Calculated properties

MS-B86bl gives As3AuLa2Rh4 (P-4m2, tetragonal) (remark: doubtful: the average over energy may be far from the value at the Fermi level itself, and can even change the other way) a DOS within ~0.4 eV of E_F of 0.575 states/eV per atom.
r2SCAN predicts that the Ge2In3RuY3 (10-10) surface (P-62m, hexagonal) (12.5 Å slab) has a mean nearest-neighbour distance of 2.834 Å, a film thickness measured between the outermost atomic centers of 11.03 Å and a minimum atomic pair distance r_min of 2.772 Å.
r2SCAN gives Al3Cu3Nb2Ni3Ti (Imm2, orthorhombic) a DOS within ~0.4 eV of E_F of 0.396 states/eV per atom, a G_VRH of 63.35 GPa, a Young's modulus (Voigt–Reuss–Hill average) of 169.8 GPa, a mixing energy relative to TiNiCuAl and NbNiCuAl in the F-43m structure of -15.04 meV/atom, a VRH Poisson's ratio of 0.340 and a longitudinal wave velocity of the polycrystalline aggregate of 6.075 km/s.
rVV10 predicts that Sb substituting for S (site 1 of 3) in In5Ga3Se5S3 (P3m1) (1 in 9) (remark: doubtful) has a total spin magnetic moment of the cell of 0.106 Bohr magnetons and a maximum local spin moment of 0.023 Bohr magnetons.
Measurements on MgTe (P63mc) find a volume of 33.00 Å³/atom (diffraction). LDA gives NaCl-type magnesium telluride an average volume per atom of 25.9 Å³ per atom.
LDA gives the As2Ca2Cd (010) surface (Cmc21, orthorhombic) (16.2 Å slab) an electron affinity χ of 2.76 eV.
PET-OMat-S+D3(BJ) (machine-learned potential) predicts that Hf3S5Te (P31m, trigonal) (remark: without LO-TO splitting) has a top zone-centre optical mode of 316 cm-1.
PBEsol gives NiAs-type aluminum phosphide (P63/mmc, hexagonal) (remark: doubtful) a DOS within ~0.4 eV of E_F of 0.196 states/eV per atom.